We ran DFT (PBE) on ordered In0.5AlGa0.5O3 (R3) (remark: doubtful) and found that its harmonic average of the effective mass of holes over crystal directions is 1.677 m_e.
When the barium zinc fluoride(010) surface (Cmc2_1) (14.6 Å film) is calculated with r2SCAN+D3(BJ)-ATM, the ionisation energy is 7.56 eV.
When Ni2Si (Pnma) is calculated with SevenNet-0 (machine-learned potential), the cell volume per atom is 10.9 Å3/atom. In experiments on it, the volume is 10.92 Å³/atom (diffraction).
We ran DFT (PBE) on the B2 iron monoaluminide(110) surface (4.1 Å film) (remark: doubtful) and found that its shortest interatomic contact is 2.571 angstrom.
When a 2D sheet of ordered GeSe0.5Te0.5 (P2_1/m) (1 layer) is calculated with HSE06@PBE, the EA is 3.50 eV.
When a Zr-for-Y substitution (Zr_Y) in C15 YIr2 (Fd-3m) (25% Zr) is calculated with rev-vdW-DF2 (remark: doubtful: the average over energy may be far from the value at the Fermi level itself, and can even change the other way), the N(E) within ~0.4 eV of E_F is 0.759 states/eV per atom.
We ran MACE-MPA-0 (machine-learned potential) on FeBC (P6_3mc) (remark: doubtful: it relaxed to a cell whose proportions differ from the given one's by over 8%) and found that its cell volume per atom is 7.0 Å3/atom.
When a slab model of the (110) surface of sodium bismuthide (about 13 Å thick, with Au for the outermost Na) is calculated with hybrid DFT (HSE06), the calculated band gap is 0.00 eV.